Computed values

We ran r2SCAN on NbTaSi₃C₅ (space group P3m1) (-2% uniaxial strain along [1-100]) and found that its average Poisson strain is 0.434 %. When GaAlN₂ (space group P3m1) (at 3 GPa) is calculated with mBJ, the hole effective mass (harmonic mean over directions) is 0.751 m_e. We ran PET-OMAD-S+D3(BJ) (machine-learned potential) on C₄H₈N₁₀O₈ (space group P-1) (-3% biaxial strain in the (001) plane) and found that its mean atomic volume is 9.7 Å^3/atom. In experiments on unstrained C4H8N10O8 (P-1), the volume is 9.79 Å³/atom (296 K, diffraction). When 8H-zinc sulfide (+2.4% biaxial strain in the (11-20) plane) is calculated with HSE06, the mean atomic volume is 20.6 Å^3/atom. As measured, unstrained ZnS (8-layer polytype, P63mc) has a volume of 19.71 Å³/atom (diffraction). We ran LDA on SnRh₂Ba (space group R-3m) and found that its N(E) within ~0.2 eV of EF is 0.732 states/eV per atom and its average vF is 4.194 10⁵ m/s. When NaScS2 (space group R-3m) (+3% uniaxial strain along [11-20]) is calculated with PBEsol, the unit-cell parameter c is 19.50 Å, the theoretical density is 2.748 g/cm3, the mean nearest-neighbour (NN) spacing is 2.633 Å, the shortest Na nearest-neighbour distance is 2.835 Å, the longest Na–neighbour distance in the first coordination sphere is 2.861 Å and the average Poisson strain is -0.716 %. When unstrained NaScS2 (α-NaFeO2 type, R-3m) is measured, a = 3.751, c = 19.744 Å. When NaGeP (space group P63mc) is calculated with PBEsol+SOC, the calculated Eg (direct) is 1.251 eV. When InAg₂Gd (space group P4/mmm) (P4/mmm order with 67% unlike pairs) is calculated with PET-OMat-S (machine-learned potential), the bulk modulus is 58 GPa. When C₅FeS₅ (space group C2/c) is calculated with LDA (remark: doubtful: it includes the strain energy of another functional's geometry), the enthalpy of formation is 0.75 eV per atom. When RhFe7 (space group Fm-3m) (on the lattice of RhNi7) is calculated with r2SCAN, the mean nearest-neighbour (NN) spacing is 2.500 Å and the average distance from the Fe site to its 12 nearest neighbors is 2.500 Å. When Cu₂HfK₂S₄ (space group C2/m) is calculated with PET-OMat-S (machine-learned potential), the mean atomic volume is 20.8 Å^3/atom. When Ta5VAg2 (space group P-4m2) is calculated with PBEsol, the mean atomic volume is 16.9 Å^3/atom. We ran PBEsol on RbTe (space group P-62m) (at 1 GPa) and found that its mean atomic volume is 42.9 Å^3/atom. When β-tin selenide (space group Cmcm) (at 0.5 GPa) is calculated with HISS, the calculated bandgap energy is 0.56 eV. Measurements on SnSe (phase not stated) at ambient pressure find a band gap of 0.9 eV (indirect, bulk). We ran BEEF-vdW on CdHg₂Te₃ (space group P-3m1) and found that its N(E) within ~0.2 eV of EF is 0.625 states/eV per atom. When C₄H₆Cl₁₀Sn₄ (space group P-1) is calculated with rVV10, the mean atomic volume is 20.3 Å^3/atom.